- NiNb2N4 (P-1): DFT-r2SCAN volume 12 Å³ per atom
- sodium tetratungstate (P-1): DFT-r2SCAN volume 13 Å³ per atom
- CsMn2SbBr2 (Cmm2): DFT-r2SCAN volume 31 Å³ per atom
- Cr2TiO6 (P21): r2SCAN+U volume 10 Å³ per atom
- Al6TaV3O16 (P-1): DFT-HSE06 volume 9 Å³ per atom
- NiCu6Sn (Pmmn), no spin: DFT-r2SCAN volume 13 Å³ per atom
- BaIn2ZrSe6 (C2/m): DFT-r2SCAN volume 28 Å³ per atom
- aluminum phosphide (P42/mnm): r2SCAN+rVV10 volume 21 Å³ per atom
- silver aluminate (C2/m): DFT-r2SCAN volume 15 Å³ per atom [measured: AgAlO2 (P63/mmc): volume = 11.09 Å³/atom (diffraction)]
- AlWO3 (R-3): DFT-r2SCAN volume 10 Å³ per atom
- TaMoCrC (P4/nmm): DFT-r2SCAN volume 13 Å³ per atom
- Na4WSe4S (P4/nmm): DFT-r2SCAN volume 27 Å³ per atom
- AgCuPO4 (P21/c): r2SCAN+rVV10 volume 11 Å³ per atom [measured: volume = 11.65 Å³/atom (293 K, diffraction)]
- AlSi (P-3): DFT-r2SCAN volume 18 Å³ per atom
- Os2Si (C2/m): DFT-r2SCAN volume 13 Å³ per atom
- Ni2NbO5 (Cc): r2SCAN+U volume 10 Å³ per atom
- In2W2O5 (Immm): DFT-r2SCAN volume 14 Å³ per atom
- Ti2SnO5 (P21/c): r2SCAN+rVV10 volume 14 Å³ per atom
- ErMo3 (P21/c): DFT-r2SCAN volume 19 Å³ per atom
- BaYAuTeSe2 (Cmcm): r2SCAN+rVV10 volume 29 Å³ per atom
- MoS2 (P-6m2): r2SCAN+D4 volume 20 Å³ per atom [measured: MoS2 (R3m): volume = 17.61 Å³/atom (diffraction)]
- Hf4NiB (C2/m): DFT-r2SCAN volume 17 Å³ per atom
- CaNi5N4 (P4/mmm): DFT-r2SCAN volume 12 Å³ per atom
- Mn2FeB2 (P4/mbm): DFT-r2SCAN volume 9 Å³ per atom